Simulation summary

We ran DFT (PBEsol) on HfTi3O8 [Cmmm] (+1% biaxial strain in the (001) plane) (remark: without LO-TO splitting) and found that its highest optical phonon frequency at Γ is 780 cm-1.

We ran DFT (PBEsol) on SbGaAs$_2$ [R3m, #160] (remark: without LO-TO splitting) and found that its highest optical phonon frequency at Γ is 269 cm-1.

We ran PET-OMat-S (machine-learned potential) on RbPbCl$_3$ (rubidium lead chloride) [Pm$\bar{3}$m, #221] (under an applied pressure of 2 GPa) (remark: without LO-TO splitting) and found that its highest optical phonon frequency at Γ is 169 cm-1.

When Al$_2$Ga$_3$N$_4$As [R3m, #160] is calculated with PET-OMAD-S (machine-learned potential) (remark: without LO-TO splitting), the highest optical phonon frequency at Γ is 732 cm-1.

When the Zn-Ti-Ir compound ZnTiIr$_2$ [Fm$\bar{3}$m, #225] (under biaxial strain of -2.4% in the (111) plane, other dimensions fixed) is calculated with PET-OMAD-S (machine-learned potential) (remark: without LO-TO splitting), the highest optical phonon frequency at Γ is 281 cm-1.

We ran DFT (PBE) on the Ti-Nb-Mo compound TiNbMo$_2$ [C2/m, #12] (applied [001]–[010] shear of +4.5%) (remark: without LO-TO splitting) and found that its highest optical phonon frequency at Γ is 253 cm-1.

We ran PET-OMat-S (machine-learned potential) on the V-Ni compound VNi$_2$ [I4/mmm, #139] (remark: without LO-TO splitting) and found that its highest optical phonon frequency at Γ is 268 cm-1.

We ran PET-OMat-S (machine-learned potential) on VRuSi (vanadium ruthenium silicide) [F$\bar{4}$3m, #216] (remark: without LO-TO splitting) and found that its highest optical phonon frequency at Γ is 274 cm-1.

We ran PET-MAD-S 1.6+D3(BJ) (machine-learned potential) on La$_2$SSe$_2$ [P$\bar{6}$m2, #187] (under biaxial strain of +2.4% in the (10$\bar{1}$0) plane, other dimensions fixed) (remark: without LO-TO splitting) and found that its highest optical phonon frequency at Γ is 298 cm-1.

When purple plague (Al$_2$Au) [Fm$\bar{3}$m, #225] (uniaxial [001] strain of -1.6%) is calculated with PET-OMat-S (machine-learned potential) (remark: without LO-TO splitting), the highest optical phonon frequency at Γ is 243 cm-1.

When PbSrTi$_2$O$_6$ (lead strontium titanium oxide) [Pmm2, #25] is calculated with DFT (PBE) (remark: without LO-TO splitting), the highest optical phonon frequency at Γ is 749 cm-1.

We ran r2SCAN meta-GGA on zinc-blende CuCl [F-43m] (remark: without LO-TO splitting) and found that its highest optical phonon frequency at Γ is 163 cm-1. In the lab, CuCl (F-43m) shows a highest zone-centre phonon of 173 cm⁻¹ (single crystal, 80 K, Raman).

We ran MACE-MPA-0 (machine-learned potential) on Hf2MoTiO8 [Pm] (remark: not the ground state; without LO-TO splitting) and found that its highest optical phonon frequency at Γ is 658 cm-1.

When Ga$_2$S$_3$ (gallium sulfide) [R$\bar{3}$c, #167] is calculated with DFT-LDA (remark: without LO-TO splitting), the highest optical phonon frequency at Γ is 376 cm-1. Measurements on Ga2S3 (Cc) find a highest zone-centre phonon of 407 cm⁻¹ (powder, Raman scattering).

When 4H-Ag (+1.5% uniaxial deformation along [1$\bar{1}$00], cell otherwise fixed) is calculated with DFT (PBEsol) (remark: without LO-TO splitting), the highest optical phonon frequency at Γ is 175 cm-1.

We ran DFT (PBEsol) on KMgP (potassium magnesium phosphide) [P4/nmm, #129] (ε$_{biax}$ = -1.5% in the (110) plane) (remark: without LO-TO splitting) and found that its highest optical phonon frequency at Γ is 346 cm-1.